Simulation summary

Formula  Symmetry  Case  Method  Remark  Atomic volume [Å3/atom]  measured
LaSbO4  C2/c  -  PET-OMat-S+D3(BJ) (machine-learned potential)  doubtful  14.3  -
BaSr3Pd  I4mm  -  r2SCAN+D3(BJ)-ATM  -  46.9  -
PbGe12Si3  P3m1  -  PBEsol  -  23.1  -
B1 HfN  -  +2% (111) biaxial strain  HSE06  -  11.8  unstrained HfN (Fm-3m): volume 11.53 Å³/atom (diffraction)
Na2Ga2OSe3  C2  -0.5% uniaxial strain along [010]  PBEsol  -  22.1  -
Ba3GeO5  P-43m  -  r²SCAN  -  19.2  -
LaIrAs2  R-3m  -  r²SCAN  -  20.6  -
VCrB2  Amm2  -  HSE12s  -  8.3  -
NiAu  P4/nmm  -  r²SCAN  -  14.1  -
Sc2GaN3  C2/m  -  HSE06  -  10.7  -
Hf5BN4  I4/m  at 3 gigapascals  HSEsol  -  11.7  -
CaTiPt2Sn  I-4m2  -  r²SCAN  -  20.7  -